Simulation summary

Calculations on fluorite-type nickel disilicide (110) (film thickness 11.5 Å) with RPBE yield a density of states within about 0.2 eV of the Fermi level of 0.254 states/eV per atom. Calculations on Zr<sub>3</sub>Ti<sub>2</sub>VC<sub>6</sub> (010) in C2/m (film thickness 9.6 Å) with PBE yield a surface energy of 3.09 J/m². With PET-OMat-S (machine-learned potential), we obtain for orthorhombic iron tetraboride a formation energy of -0.18 eV per atom. With PBE, we obtain for BaSrHf2O6 in Fm-3m a density of 7.782 g/cm³, a mean distance to the nearest neighbour of 2.256 Å, a lattice constant a of 8.333 Å and a mean distance from Hf to its 5 nearest neighbours of 2.083 Å. With PBE, we obtain for the (100) face of dicesium trisulfide (Cs<sub>2</sub>S<sub>3</sub>) in Cmc2<sub>1</sub> (film thickness 11.4 Å) an ionization potential of 3.84 eV. With PBE, we obtain for a neutral vacancy on the zirconium sublattice (V<sub>Zr</sub>) in zirconium mononitride (ZrN) in I4/mmm (-3% biaxial (001) strain, 32-atom supercell, Zr-rich conditions) a formation energy of 2.67 eV. Calculations on the (100) surface of CdO in P42/mnm (6.1 Å film) with PBE+D3 yield an ionization potential of 5.30 eV. In experiments on GaAs (F-43m), a = 5.653 Å (zincblende, table headed low temperature) and the density is 5.32 g/cm³ (semi-insulating). Calculations on zinc-blende GaAs in F-43m with r²SCAN yield a lattice constant a of 5.667 Å, a density of 5.279 g/cm³, a mean distance to the nearest neighbour of 2.454 Å and a mean distance from As to its 4 nearest neighbours of 2.454 Å. With PET-OMat-S (machine-learned potential), we obtain for chlorine on a lattice site (Cl<sub>Se</sub>) in selenium (Se) in P3<sub>1</sub>21 (doped at 1 in 27, biaxially strained by -0.8% in the (0001) plane) a substitution energy of -0.07 eV. In the lab, NaInTe2 (I4/mcm) shows a = 8.33 Å. Calculations on NaInTe<sub>2</sub> in I4/mcm with r²SCAN yield a lattice constant a of 8.369 Å, a lattice constant c of 7.251 Å, a density of 5.140 g/cm³, a mean distance to the nearest neighbour of 3.010 Å and a mean distance from Na to its 10 nearest neighbours of 3.572 Å. With PBE, we obtain for ordered Ga<sub>0.2</sub>Al<sub>0.8</sub>N in C2/m a shortest distance between two atoms of 2.026 Å. With PBE+D3(BJ), we obtain for CdSn<sub>5</sub>O<sub>6</sub> in Pm a mean spacing of the layers of 4.683 Å.